According to HSE06@PBE, a sheet of WTe2 has an ionization potential of 4.86 eV.
At the LAK level, KNbO3 (Amm2) shows a calculated lowest direct bandgap of 3.345 eV.
According to LDA, VSnSe4 (P2/m) (at the lattice parameters of VSnS4) has a magnetic moment per atom of 0.04 μB/atom.
At the PBE level, SnTi2O6 (C222) (on the lattice of GeTi2O6) shows a lowest Γ-point phonon frequency excluding acoustic modes (imaginary reported as negative) of -130.1 cm^-1 and a mean clamped-ion dielectric constant of 3.250.
At the MACE-MPA-0 (machine-learned potential) level, PbBiSbTe4 (I-4m2) shows an average volume per atom of 36.1 Å^3/atom.
At the PBEsol level, rock salt ZrN (Fm-3m) (-1% (001) biaxial strain) shows an average volume per atom of 11.6 Å^3/atom. In experiments on unstrained ZrN (Fm-3m), the volume is 11.99 Å³/atom (diffraction).
At the PET-OMat-S (machine-learned potential) level, AuSi4 (Ccce) shows a lowest Γ-point phonon frequency excluding acoustic modes (imaginary reported as negative) of -29.14 cm^-1.
At the PBEsol level, KNaGa2O4 (P1) shows a density ρ of 4.849 g/cc, a mean nearest-neighbour distance of 2.122 Å, a cell parameter a of 6.063 Å, a b lattice parameter of 7.344 Å and a c of 7.365 Å.